First-principles data

Q: What does r²SCAN give for ordered In$_{0.5}$Ga$_{1.5}$O$_3$ (R$\bar{3}$)?
A: The volume is 10.4 Å³ per atom.

Q: What does r²SCAN give for BaTc$_3$N$_6$ (P$\bar{6}$2m)?
A: The volume is 13.9 Å³ per atom.

Q: What does r²SCAN give for Tl2GeTe3 (Pnma)?
A: The volume is 33.9 Å³ per atom.

Task: estimate the r²SCAN result for NiAs-type AlP.
Answer: volume 16.0 Å³ per atom

Task: estimate the r²SCAN result for HfZr2As2Te2 (R-3m).
Answer: volume 24.9 Å³ per atom

Task: estimate the r²SCAN result for Ni$_4$Ge$_5$Te$_3$ (P$\bar{1}$).
Answer: volume 18.0 Å³ per atom

Task: estimate the r2SCAN+rVV10 result for Zr3In (Pm-3m).
Answer: volume 22.0 Å³ per atom
Experimentally, it has a volume of 22.18 Å³/atom (diffraction).

Q: What does r2SCAN+rVV10 give for Ge2Te3 (R-3)?
A: The volume is 33.9 Å³ per atom.

Task: estimate the r²SCAN result for LaGeAsO$_6$ (P$\bar{6}$c2).
Answer: volume 12.3 Å³ per atom

Task: estimate the vdW-DF-cx result for SbF (R$\bar{3}$m).
Answer: volume 19.1 Å³ per atom

Q: What does r2SCAN+rVV10 give for ordered W$_{0.5}$Mo$_{0.5}$TeS (Pmc2$_1$)?
A: The volume is 21.4 Å³ per atom.

Q: What does r²SCAN give for Rb2AsTe2 (C2/m)?
A: The volume is 42.5 Å³ per atom.

Q: What does r2SCAN+U give for HgHfV$_2$O$_8$ (P$\bar{1}$)?
A: The volume is 11.3 Å³ per atom.

Q: What does r²SCAN give for Zn3SeS2 (Cmc21)?
A: The volume is 20.6 Å³ per atom.

Q: What does r2SCAN+U give for Cs$_{12}$Cu$_5$V$_6$O$_{24}$ (P$\bar{1}$)?
A: The volume is 22.3 Å³ per atom.

Task: estimate the r²SCAN result for Cs$_7$Pb$_7$O$_9$(BO$_3$) (R3).
Answer: volume 26.7 Å³ per atom

Task: estimate the r²SCAN result for Y$_2$Pt$_3$Al$_5$ (Cmc2$_1$).
Answer: volume 18.0 Å³ per atom

Task: estimate the r²SCAN result for ordered BaHf$_{0.5}$Ti$_{0.5}$O$_3$ (Fm$\bar{3}$m).
Answer: volume 13.6 Å³ per atom

Q: What does PBEsol give for Ga3Al (Pm-3m)?
A: The volume is 17.2 Å³ per atom.

Task: estimate the r²SCAN result for Th2CN (R-3m).
Answer: volume 18.4 Å³ per atom

Q: What does r²SCAN give for K$_2$TaSbO$_6$ (P23)?
A: The volume is 15.1 Å³ per atom.

Q: What does r²SCAN give for Nb$_4$MoC$_5$ (R$\bar{3}$m)?
A: The volume is 11.1 Å³ per atom.

Q: What does r2SCAN+U give for Ni$_9$O$_{14}$ (R3)?
A: The volume is 9.1 Å³ per atom.

Q: What does optB86b-vdW give for K2PdPt3S6 (R-3m)?
A: The volume is 22.6 Å³ per atom.